Computed values

| formula | space group | case | theory | remark | volume [Å³/atom] | lab value |
|---|---|---|---|---|---|---|
| ordered Ta0.5Nb0.5N | C2, #5 | - | DFT (PBEsol) | - | 10.7 | - |
| MoGaAs | I4mm | +0.8% biaxial strain in the (110) plane | DFT-LDA | - | 14.8 | - |
| C2SiZr | P3m1, #156 | +1% uniaxial strain along [1-100] | DFT (PBE) | - | 13.5 | - |
| AlCo2Pt | Pmmm, #47 | -0.8% biaxial strain in the (100) plane | MACE-MPA-0 (machine-learned potential) | - | 12.7 | - |
| B6N5P | Cm, #8 | +1% biaxial strain in the (010) plane | r2SCAN meta-GGA | - | 6.9 | - |
| half-Heusler FeSbTa | - | +0.5% biaxial strain in the (001) plane | WC | - | 17.2 | - |
| Mo2N3W | P63/mmc, #194 | - | r2SCAN meta-GGA | - | 10.0 | - |
| HgTe | P63/mmc, #194 | - | DFT (PBEsol) | - | 27.6 | HgTe (F-43m): volume = 33.85 Å³/atom (diffraction) |
| Mn2SnV | Fm-3m, #225 | - | DFT (PBEsol) | doubtful | 13.1 | - |
| HfN2V | P4/mmm, #123 | - | DFT (PBE) | - | 10.6 | - |
| O7P2Si | P21/c, #14 | - | MACE-MPA-0+D3(BJ) (machine-learned potential) | - | 9.6 | O7P2Si (P63): volume = 11.48 Å³/atom (diffraction) |
| BiSb3SeTe5 | R3m | +3% uniaxial strain along [1-100] | PBE+D3(BJ) | - | 31.3 | - |